Computed values

According to mBJ, AuLiO$_{4}$Sr$_{2}$ in P4/mmm (+2% biaxial strain in the (001) plane, other dimensions held) has an electron effective mass of 1.30 electron masses. When C10H10F6IN2P (C2/m) is measured, the volume is 12.43 Å³/atom (170 K, diffraction). At the rVV10 level, C$_{10}$H$_{10}$F$_{6}$IN$_{2}$P in C2/m shows a volume of 11.8 Å³ per atom. According to HSE06+D3(BJ), HfS$_{4}$W in Cmm2 has a computed band gap of 0.00 eV. At the PET-OMat-S (machine-learned potential) level, Al$_{4}$CuRu$_{3}$ in Cmmm shows a lowest optical phonon at the zone centre (negative if imaginary) of 125.5 cm⁻¹. At the r2SCAN level, InAl7As7P in Cm shows a shortest distance from Al to its first shell of neighbours of 2.386 Å and a longest distance from Al to its first shell of neighbours of 2.482 Å. At the PET-OMat-S (machine-learned potential) level, Rh$_{2}$SnU$_{2}$ in P4/mbm (+4.5% biaxial strain in the (001) plane) shows an energy relative to the unstrained cell of 31.29 meV/atom and a mean in-plane stress, positive in tension of 5.444 GPa. At the mTASK level, Ba$_{2}$O$_{9}$SrTiZr$_{2}$ in P$\bar{3}$m1 shows a computed smallest direct gap of 4.005 eV. According to MACE-MPA-0 (machine-learned potential), Co$_{3}$Si in P6$_{3}$/mmc (+3% uniaxial strain along [1-100], other dimensions held) has an energy relative to the unstrained cell of 8.293 meV/atom and a uniaxial stress, positive in tension of 7.972 GPa.